First-principles data

Li2NbF6 (space group P-31m), (10-10) surface, 17.1 Å film
functional: r²SCAN+SOC
remark: doubtful: a missing or small moment may come from starting with too little spin, or none
work function: 2.8 eV

L12 Rh₃V, Sb_Rh, sublattice concentration 1/24
functional: OFR2
near-Fermi-level density of states (DOS, window half-width ≈ 0.4 eV): 0.802 states/eV per atom

PdLi₂Br₆ (space group P3̄1m), two-dimensional (2D) nanosheet, 4-layer
functional: r2SCAN meta-GGA
conduction band minimum below the vacuum level: 5.9 eV

CoIrSc₂ (space group Fm3̄m), Vac_Sc[0], 32-atom supercell
functional: HSE06 hybrid DFT
near-Fermi-level density of states (DOS, window half-width ≈ 0.4 eV): 0.416 states/eV per atom
DOS spin polarization near EF: -33.26 %
maximum atom-resolved spin moment: 1.654 μ_B

Cu₂CeLiP₂ (112̄0) (space group P3̄m1), 7.9 Å thick
functional: GGA-PBEsol
remark: doubtful
near-Fermi-level density of states (DOS, window half-width ≈ 0.2 eV): 1.357 states/eV per atom

Al₆PtBa (space group P4/mmm)
functional: OFR2
calculated electronic band gap: 0.0 eV

Heusler Co2MnGa (space group Fm-3m), Ti substituting for Ga, 1 in 8
functional: rVV10
ΔE_sub: -0.4 eV

Ba₂CN₂BrI (space group Cm), Vac_Ba[0] (site 2 of 2), 28-atom supercell
functional: DD-r²SCANH
calculated maximum gap around the Fermi energy: 3.811 eV
calculated ε(lowest unoccupied) − ε(highest occupied): 1.317 eV
total spin moment per cell: 2 μ_B
maximum atom-resolved spin moment: 0.452 μ_B

ScAsTe, slab model of the (010) surface, about 8 Å thick, orientation given in the ordered crystal's axes, with antimony in place of the outermost arsenic
functional: GGA-PBEsol
mean nearest-neighbour distance: 2.777 angstrom
thickness between the outermost atoms: 6.362 angstrom
nearest-neighbour separation between a substitutional atom and the host film: 2.712 angstrom

Al₂Co₃B₂ (100) (space group Cmmm), 4.4 Å thick
functional: BEEF-vdW
magnetic moment: 0.3 μ_B/atom

CrCoMgS₄ (space group Imma), Vac_S[0] (next to 2 Co, 1 Cr and 1 Mg), vs. pure elements, 28 atoms/cell
functional: r2SCAN meta-GGA
remark: doubtful: it includes the strain energy of another functional's geometry
defect formation energy: 3.1 eV

UPtAl (space group P-62m), (10-10) surface, 17.8 Å film
functional: GGA-PBEsol
mean nearest-neighbour distance: 2.706 angstrom
slab thickness d between the centres of the outermost atoms: 16.58 angstrom
separation of the closest pair of atoms: 2.588 angstrom

HfSeTe (space group Cm), Hf_Te[0] (site 3 of 3), 27-atom supercell
functional: rVV10
near-Fermi-level density of states (DOS, window half-width ≈ 0.4 eV): 0.477 states/eV per atom

Sc4O (space group Pm-3m)
functional: r²SCAN+rVV10
near-Fermi-level density of states (DOS, window half-width ≈ 0.4 eV): 1.370 states/eV per atom

ordered Sn₀.₁₂₅Ge₀.₁₂₅Si₀.₇₅ (space group Amm2), C_Ge, sublattice concentration 1/4
functional: r2SCAN meta-GGA
calculated ε(lowest unoccupied) − ε(highest occupied): 0.000 eV

RhKRb₂Cl₆ (112̄0) (space group P3̄m1), 10.5 Å thick
functional: vdW-DF-cx
remark: doubtful: it includes the strain energy of another functional's geometry
surface energy γ: 0.2 J/m^2

AlMo₂Ti (110) (space group F4̄3m), 8.8 Å thick
functional: HSE06 hybrid DFT
near-Fermi-level density of states (DOS, window half-width ≈ 0.2 eV): 0.441 states/eV per atom

Cu₅Ge (100) (space group Cmmm), 5.5 Å thick
functional: r2SCAN meta-GGA
remark: doubtful
near-Fermi-level density of states (DOS, window half-width ≈ 0.2 eV): 0.443 states/eV per atom

ZnRh₂Mg₂ (100) (space group P4/mbm), 12.9 Å thick
functional: HSE06 hybrid DFT
calculated electronic band gap: 0.0 eV

ScYO₃ (101̄1) (space group R3̄), 9.1 Å thick
functional: r2SCAN meta-GGA
E_vac − E_VBM: 4.7 eV

Al₄NiLa₂Ge₂ (space group I4/mmm)
functional: HISS+SOC
near-Fermi-level density of states (DOS, window half-width ≈ 0.2 eV): 0.353 states/eV per atom

Sc₂SrTe₄ (space group P2₁/m), Ba_Sr, sublattice concentration 1/4
functional: r²SCAN+rVV10+SOC
remark: doubtful: it includes the strain energy of another functional's geometry
ΔE_sub: -0.2 eV

Zr2CoGe2 (space group C2/m), (010) surface, 3.9 Å film
functional: r²SCAN+rVV10
work function: 4.4 eV

ordered Sc₀.₈₇₅Al₀.₁₂₅N (space group Pmmm), Vac_N[0] (site 3 of 4), vs. pure elements, 32 atoms/cell
functional: MACE-MPA-0 (machine-learned potential)
defect formation energy: 3.5 eV

Ir₂CoCr₉ (space group Immm)
functional: GGA-PBEsol
near-Fermi-level density of states (DOS, window half-width ≈ 0.4 eV): 1.169 states/eV per atom
DOS spin polarization near EF: -0.99 %
maximum atom-resolved spin moment: 1.164 μ_B
ΔH_mix relative to Cr₃Ir (Immm) and Cr₃Co (Immm): 1.076 meV/atom

Al₂GaInSb₄ (space group P4̄2m), Sn_In, sublattice concentration 1/6
functional: r²SCAN+SOC
remark: doubtful: it includes the strain energy of another functional's geometry
ΔE_sub: 0.4 eV

PbCsI₃ (space group Cmcm)
functional: GGA-PBEsol
volume per atom: 44 Å^3/atom
lab value: PbCsI3 (Pnma): volume = 44.51 Å³/atom (295 K, diffraction)

Al₂CoRu₂ (101) (space group I4/mmm), 9.0 Å thick
functional: HISS
magnetic moment: 0.6 μ_B/atom

Ir₃Ge (space group I4/mcm)
functional: optB86b-vdW
remark: doubtful: it includes the strain energy of another functional's geometry
E_form: -0.1 eV/atom

Al₃CoTi₄ (010) (space group Cm), 4.5 Å thick
functional: DFT-LDA
calculated electronic band gap: 0.0 eV

CoHfGe (001) (space group Pnma), 7.1 Å thick
functional: DFT-LDA
remark: doubtful: it includes the strain energy of another functional's geometry
surface energy γ: 2.6 J/m^2

AlRh₈ (space group I4/mmm)
functional: GGA-PBEsol
E_form: -0.2 eV/atom